{"formula": "CuAu-ordered CuInS2", "sg": "P-4m2", "case": "at 2 GPa", "xc": "LDA", "cell volume per atom [A^3/atom]": 19.8, "lab value": "CuInS2 (I-42d) at ambient pressure: volume = 21.20 Å³/atom (diffraction)"}
{"formula": "KGaBr3", "sg": "R3c", "xc": "PBE", "calculated energy gap [eV]": 0.00}
{"formula": "Cu3Sn", "sg": "Pmmn", "case": "-1.6% biaxial strain in the (001) plane", "xc": "PBE", "cell volume per atom [A^3/atom]": 14.5, "lab value": "unstrained Cu3Sn (Pmmn): volume = 14.05 Å³/atom (diffraction)"}
{"formula": "InGaAlP3", "sg": "P3m1", "xc": "PBEsol", "remark": "without LO-TO splitting", "highest Γ-point phonon frequency [cm-1]": 435}
{"formula": "Mn2SiO4", "sg": "Fd-3m", "xc": "PBEsol", "remark": "not the ground state", "cell volume per atom [A^3/atom]": 10.4, "lab value": "Mn2SiO4 (Pnma): volume = 11.61 Å³/atom (diffraction)"}
{"formula": "w-AlN", "xc": "LDA", "average high-frequency dielectric constant": 4.473, "lab value": "electronic permittivity = 4.6"}
{"formula": "HfTaN2", "sg": "P-3m1", "xc": "PBE", "lowest optical phonon frequency at Γ (imaginary shown as negative) [cm-1]": 117.3}
{"formula": "NaAsF6", "sg": "Fm-3m", "xc": "MACE-MPA-0 (machine-learned potential)", "cell volume per atom [A^3/atom]": 17.4}